Calculated properties

Formula	Space group	Theory	Atomic volume [Å³ per atom]	expt.
scandium cobalt carbide Sc₃CoC₄	Immm	r²SCAN	11.0	volume = 11.11 Å³/atom (293 K, diffraction)
Ba2Mg2(PO4)2(SeO3)	P21/c	r²SCAN	14.5	-